Q: What does r2SCAN give for tetragonal Al2RuCo in #123?
A: The ρ_calc is 7.15 g/cm^3, the cohesive energy is 5.17 eV per atom and the electronic density of states at the Fermi level N(EF) is 0.48 per eV per atom.

Task: estimate the r2SCAN result for the monoclinic Hf3ScC4 (001) surface in #10.
Answer: work function Φ 4.55 eV

Task: estimate the r2SCAN result for Li2Mg5Ga4Te12 in P1.
Answer: cell volume per atom 34.1 Å³/atom

Task: estimate the a hybrid's calculation of manganese's light (HSE06 ΔSCF on r2SCAN+U's structure, scaled to measurement) result for trigonal Sr2SbAs3O12 in #162.
Answer: Mn²⁺ emission energy 2.57 eV

Task: estimate the r2SCAN+rVV10 result for tetragonal GaMgBaLiSiN4 in #88.
Answer: modulus of elasticity in shear 83 GPa and Young's modulus E 205 GPa

Task: estimate the the study of a defect (r2SCAN, against HSE06's band edges) result for B on Si's site in RaGeSi5N8 in Cm.
Answer: dopant E_form (mid-gap Fermi level) 0.51 eV

Task: estimate the derived from HSE06, and from the study of a defect (r2SCAN, against HSE06's band edges) result for Na replacing Sr in triclinic HfBi4PbSr10O24 in #2.
Answer: energy distance of the dopant acceptor level from the valence or conduction band edge, whichever is closer 1.03 eV

Task: estimate the r2SCAN result for Lu3YO6 in Ia-3.
Answer: formation energy from the elements -3.85 eV per atom

Q: What does an independent-particle absorption spectrum (r2SCAN, shifted to HSE06's gap) give for enargite-type copper(I) tetrathiophosphate (gap: HSE06, wavelength: 589, thickness: 500)?
A: The calculated absorption onset relative to the band gap is 0.17 eV, the 589 nm refractive index is 3.06 and the 589 nm birefringence is 0.037.

Task: estimate the r2SCAN result for ScTcN2 in Pnma.
Answer: cell volume per atom 10.4 Å³/atom

Q: What does r2SCAN give for tetragonal AlCd2AgS4 in #121?
A: The modulus of elasticity in shear is 19 GPa and the Young's modulus E is 52 GPa.

Task: estimate the r2SCAN result for rhombohedral Ni3MgAg4O8 in #166.
Answer: calculated band-gap energy 0.00 eV

Q: What does HSE06 give for monoclinic MgSi10B2O24 in #8?
A: The calculated band-gap energy is 6.83 eV.

Q: What does r2SCAN give for Al35CmN36 in P3m1 (remark: the magnetic order is undecided)?
A: The maximum local magnetic moment is 6.08 μB, the μ_0M_s is 0.11 T and the magnetic energy difference ΔE = E_other − EFM (lowest-energy other order) is 0.0 meV per magnetic atom.

Q: What does r2SCAN give for tetragonal Ti2CrFeAc2Ba2O12 in #122?
A: The formation energy from the elements is -3.19 eV per atom.

Q: What does r2SCAN give for hexagonal GaHoPO in #194?
A: The modulus of elasticity in shear is 65 GPa and the Young's modulus E is 162 GPa.